{"formula": "BeAlSiO4(OH)", "sg": "P21/c", "measured": "c = 4.633 Å (euclase, monoclinic, single crystal, 300 K, P21/a setting, single-crystal XRD, on the paper's own axes)", "xc": "vdW-DF3-opt2", "cell parameter a [angstrom]": 4.648, "lattice parameter b [angstrom]": 14.363, "c-axis length [angstrom]": 4.800, "β angle [°]": 100.20}
{"formula": "Cs2CrO4", "sg": "Pnma", "measured": "formation enthalpy = -1429 kJ/mol (orthorhombic)", "xc": "HSE06+D3", "formation energy per atom [eV per atom]": -1.94}
{"formula": "GaF3 (gallium trifluoride)", "sg": "R-3c, rhombohedral", "measured": "volume = 11.77 Å³/atom (293 K, diffraction)", "xc": "MS2", "volume [Å3/atom]": 11.7}
{"formula": "CsCl-type CsI", "sg": "Pm-3m", "measured": "C44 = 6.31 GPa (cubic, single crystal, 298 K)", "xc": "PBE+D3", "elastic stiffness coefficient c33 [GPa]": 24.0, "elastic stiffness coefficient c44 [GPa]": 6.8, "elastic stiffness coefficient c66 [GPa]": 6.8}